| Formula | Symmetry | System | Functional | Remark | Result | experimental value |
|---|---|---|---|---|---|---|
| In4PAs3 | P-4m2 | - | r²SCAN | without LO-TO splitting | top optical phonon 305 cm⁻¹ | - |
| CuGe₂As₃ | Imm2 | - | vdW-DF2 | - | volume 25.5 Å³ per atom | - |
| alpha-ThSi2-type LaSi2 | I41/amd | - | GGA-PBEsol | - | resistivity times mean free path, ρλ (along c) 11.63 10⁻¹⁶ Ω m² | - |
| Au₂InScO₆ | P2/m | - | SevenNet-0 (machine-learned potential) | - | bulk modulus 116 GPa | - |
| Cs3Bi2Br9 | P-3m1 | +3% biaxial strain in the (0001) plane | HSE | - | lattice constant a 8.394 Å; lattice constant c 9.814 Å; density 4.258 g/cm³; mean distance to the nearest neighbour 3.070 Å; shortest distance from Br to its first shell of neighbours 2.729 Å; longest distance from Br to its first shell of neighbours 3.022 Å | unstrained Cs3Bi2Br9 (P-3m1): a = 7.972, c = 9.867 Å (diffraction), density 4.65 g/cm³ |
| ZnV₃ | Cmmm | - | HSE | - | transverse speed of sound in a polycrystal 2.779 km/s; elastic Debye temperature 393.4 K | - |
| 8H-carborundum | P6₃mc | under uniaxial strain of +3% in the [1-100] direction | r²SCAN+D3(BJ)-ATM | - | energy relative to the unstrained cell 13.95 meV/atom; uniaxial stress, positive in tension 14.38 GPa | - |
| silicon(IV) selenide | C222 | - | SCAN+rVV10 | - | volume 24.9 Å³ per atom | SiSe2 (Ibam): volume 28.25 Å³/atom (diffraction) |
| Cd₂Zn₃S₂Te₃ | Cm | - | HSE | - | highest zone-centre vibration of the computed cell 293.1 cm⁻¹; energy of mixing from Cd5S2Te3 and Zn5S2Te3 in the Imm2 structure 4.179 meV/atom | - |
| Bi₂SrO₄ | C2/m | under uniaxial strain of -2% in the [001] direction | PET-MAD-S 1.6+D3(BJ) (machine-learned potential) | - | volume 17.9 Å³ per atom | - |
| ordered Ta₀.₅Nb₀.₅Mo₄ | Cmmm | - | HSE | - | volume 15.9 Å³ per atom | - |
| CdAg₂GeS₂Se₂ | Fmm2 | at the lattice parameters of Ag₂CdSnS₂Se₂ | r²SCAN | - | lowest optical phonon at the zone centre (negative if imaginary) 36.04 cm⁻¹ | - |
| Al₄InAuY | P4/mmm | - | AM05 | - | theoretical band gap 0.00 eV | - |
| SnAuAg | F-43m | - | GGA-PBEsol | without LO-TO splitting | top optical phonon 141 cm⁻¹ | - |
| ordered MgS₀.₅Te₀.₅ | I-42d | - | r²SCAN | - | lowest optical phonon at the zone centre (negative if imaginary) 72.72 cm⁻¹; mean lattice thermal conductivity at 300 K 8.791 W/(m K); lattice thermal conductivity across the c axis at 300 K 8.902 W/(m K); lattice thermal conductivity along the c axis at 300 K 8.569 W/(m K); mean lattice thermal conductivity at 300 K with a single isotope of each element 9.154 W/(m K) | - |
| Ga₂ZnAu₂ | P-3m1 | at the lattice parameters of Pt₂ZnGa₂ | r²SCAN | - | resistivity times mean free path, ρλ (along c) 11.04 10⁻¹⁶ Ω m² | - |